Calculated properties

According to GFN1-xTB (tight binding), rhombohedral Bi2Se3 (space group R-3m) (uniaxial strain ε = -1.5% along [0001]) (remark: without LO-TO splitting) has a top optical phonon of 207 cm-1. In experiments on unstrained Bi2Se3 (R-3m), the highest zone-centre phonon is 174.5 cm⁻¹ (single crystal, Raman scattering).
According to DFT-HSE06, trigonal Ca3SSe2 (space group P-3m1) (at 0.5 gigapascals) has a theoretical band gap of 3.05 eV.
At the DFT (LDA) level, orthorhombic ordered Ge0.25Si0.75 (space group Pmma) (uniaxial strain ε = +1% along [100]) shows an energy relative to the unstrained cell of 0.970 meV/atom and a uniaxial stress, positive in tension of 1.532 GPa.
At the DFT-r2SCAN level, trigonal PdAuIn2 (space group P-3m1) shows a theoretical band gap of 0.00 eV.
At the DFT-r2SCAN level, orthorhombic ordered FrMnBr0.5Cl2.5 (space group Amm2) (uniaxial strain ε = +2.4% along [100]) (remark: not the ground state; without LO-TO splitting) shows a top optical phonon of 263 cm-1.
At the HISS level, AlB2-type LuB2 shows a density of states within about 0.4 eV of the Fermi level of 0.205 states/eV per atom.
According to MACE-MPA-0 (machine-learned potential), hexagonal Y2AgAuTe (space group P-6m2) has a lowest optical phonon at the zone centre (negative if imaginary) of 49.63 cm⁻¹.
At the DFT-HSE06 level, tetragonal TiCo2Al3 (space group P4/mmm) shows a density of states within about 0.2 eV of the Fermi level of 0.352 states/eV per atom.